DFT results

| Crystal | Space group | Case | Theory | Remark | Result | experiment |
|---|---|---|---|---|---|---|
| AgInSe2 | - | slab cut parallel to the (11-20) plane, about 9 Å thick (on the ordered crystal's own axes), with Te for the outermost Se | HISS | - | theoretical direct gap Eg,dir 1.726 eV | - |
| VGa3 | I4/mmm | (100) surface, 5.5 Å film | DFT-PBEsol | doubtful | spin polarization around the Fermi energy -20.88 % | - |
| MgSe7Zn6 | No. 160 | neutral Se vacancy (site 7 of 7), 42-atom cell | r2SCAN+D3(BJ)-ATM | - | theoretical largest energy gap near the Fermi level 1.888 eV; theoretical ε(lowest unoccupied) − ε(highest occupied) 1.888 eV | - |
| Co5Cr2Ir | No. 139 | - | DFT-r2SCAN | - | mass per unit volume 10.44 g/cm^3; mean nearest-neighbor separation 2.499 Å; lattice parameter a 4.998 Å; unit cell dimension c 7.527 Å; average bond length from Ir to its 12 closest atoms 2.554 Å; average bond length from Co to its 12 closest atoms 2.554 Å | - |
| AgAuHf | No. 129 | (1 0 0) surface, 5.1 Å film | DFT-HSE06 | - | E_vac − EF 3.85 eV | - |
| MoS3SeTa | No. 8 | Cl substitutional on S (site 1 of 3), 1 in 18 | rVV10 | - | ΔE_sub -0.43 eV | - |
| Ga3OZr5 | No. 193 | Pb substitutional on Zr (17-fold site), 1 in 20 | SOGGA | doubtful: it includes the strain energy of another functional's geometry | ΔE_sub 2.20 eV | - |
| delta′-O3SiSr | - | B substitutional on Si (site 1 of 2), 1 in 8 | BLYP | - | total spin moment per cell 1.004 μB; maximum site-projected spin moment 0.392 μB | - |
| InNbTi2 | No. 63 | (0 0 1) surface, 4.7 Å film | AM05 | doubtful: the cells may differ in a second way, such as a distortion that only some of them made, so their differences needn't come from the stated change | average DOS within approximately ±0.2 eV of the Fermi level 1.309 states/eV per atom | - |
| AuCl3Fr | No. 139 | S substitutional on Cl (site 1 of 2), 1 in 24 | DFT-r2SCAN | - | theoretical ε(lowest unoccupied) − ε(highest occupied) 0.000 eV | - |
| ReS5SeTa2 | No. 8 | neutral S interstitial, 36-atom cell, from the pure elements | MACE-MPA-0 (machine-learned potential) | doubtful: it includes the strain energy of another functional's geometry | E_form 2.75 eV | - |
| Al3B5N5P3 | No. 8 | neutral B interstitial, 32-atom cell | r2SCAN+D3(BJ) | - | theoretical ε(lowest unoccupied) − ε(highest occupied) 0.000 eV | - |
| Ga2SSe3Zn | No. 1 | - | r2SCAN-L | - | theoretical largest energy gap near the Fermi level 1.973 eV; theoretical ε(lowest unoccupied) − ε(highest occupied) 1.973 eV | - |
| AlTaV | No. 74 | - | r2SCAN+SOC | - | average DOS within approximately ±0.4 eV of the Fermi level 0.758 states/eV per atom | - |
| GeO | No. 44 | - | DFT (LDA) | doubtful | mh* (harmonic average over directions) 1.096 m_e | - |
| ordered Mg3Si0.5Ge1.5 | No. 38 | - | LAK | - | average DOS within approximately ±0.4 eV of the Fermi level 0.262 states/eV per atom | - |
| Bi2Ge3O9 | No. 176 | P substitutional on O (next to 1 Ge), 1 in 18 | r2SCAN+rVV10 | - | total spin moment per cell 1 μB; maximum site-projected spin moment 0.418 μB | - |
| LiHSe | Cc | neutral Li vacancy, 72-atom cell | DD-RSH-CAM | doubtful | total spin moment per cell 1 μB | - |
| Fe2Pd9Bi | P4/mmm | - | DFT-PBEsol | - | lattice parameter a 3.918 Å; unit cell dimension c 11.69 Å | - |
| AcOCl | P4/nmm | - | DFT-r2SCAN | - | volume per atom 21.5 Å³/atom | volume = 21.31 Å³/atom (diffraction) |
| C2N6Nb3Ti5 | No. 6 | Sb substitutional on Nb (next to 1 C and 5 N), 1 in 6 | DFT-PBEsol | - | ΔE_sub 6.31 eV | - |
| Ag2BaInMg | No. 119 | (1 0 0) surface, 6.8 Å film | HISS | doubtful | average DOS within approximately ±0.2 eV of the Fermi level 0.356 states/eV per atom | - |
| Hf2S4Se2Zr | - | vanadium substitutional on Zr in a sheet, 1 in 4 | HISS | - | total spin moment per cell 1 μB | - |
| La2FePdO6 | R-3 | (11-20) surface, 8.5 Å film | DFT-r2SCAN | not the ground state | mean nearest-neighbor separation 2.005 Å; distance between the top and bottom atomic planes of the slab 7.813 Å; shortest interatomic contact 1.766 Å | - |